DFT results

rhombohedral In1 O6 Sc3 (R3), -2% biaxial strain in the (0001) plane
functional: DFT (PBE)
calculated band gap: 4.04 eV

hexagonal Cr1 Mo1 S4 (P-6m2), +2.4% biaxial strain in the (0001) plane, other dimensions held
functional: SevenNet-0+D3(BJ) (machine-learned potential)
lowest optical phonon at the zone centre (negative if imaginary): 29.09 cm⁻¹

monoclinic Ag1 Cu2 Sn1 (Pm)
functional: PET-MAD-S 1.6 (machine-learned potential)
shear modulus (Hill average): 29.28 GPa
Young's modulus (Hill average): 80.02 GPa
Poisson's ratio (Hill average): 0.367
longitudinal speed of sound in a polycrystal: 3.860 km/s
transverse speed of sound in a polycrystal: 1.771 km/s
elastic Debye temperature: 237.1 K

simple cubic antimony
functional: LAK
remark: doubtful
density of states within about 0.2 eV of the Fermi level: 0.435 states/eV per atom

cubic BST50 (Fm-3m), +4.5% biaxial strain in the (001) plane
functional: PET-OMat-S (machine-learned potential)
volume: 13.5 Å³ per atom

cubic Ga1 In1 Sb2 (F-43m)
functional: DFT (PBEsol)
formation energy: -0.07 eV per atom

orthorhombic molybdenum monoboride, at 5 GPa
functional: PET-OMAD-S (machine-learned potential)
volume: 10.0 Å³ per atom
measured: MoB (I41/amd) at ambient pressure: volume = 10.23 Å³/atom (diffraction)

hexagonal bismuth telluride iodide (P6_3mc)
functional: PET-MAD-S 1.6+D3(BJ) (machine-learned potential)
remark: without LO-TO splitting
highest zone-center phonon: 157 cm⁻¹
measured: BiTeI (trigonal layered ambient-pressure phase, P3m1): highest zone-centre phonon = 150 cm⁻¹ (single crystal, polarised Raman spectroscopy)

orthorhombic Ga2 Nb1 Ti1 (Pmmm), -0.75% biaxial strain in the (001) plane
functional: revPBE
calculated band gap: 0.00 eV

RuNi (R-3m), +1.5% biaxial strain in the (0001) plane, other dimensions held
functional: DFT (PBE)
density of states within about 0.2 eV of the Fermi level: 1.448 states/eV per atom
mean Fermi velocity: 3.475 10⁵ m/s
energy relative to the unstrained cell: 10.22 meV/atom
mean in-plane stress, positive in tension: 8.676 GPa

antimony sulfide, 2D sheet
functional: PW91
ionization energy: 6.16 eV

tetragonal O2 Sc2 Se1 (I4/mmm)
functional: GW (G0W0@PBE)
calculated band gap: 2.57 eV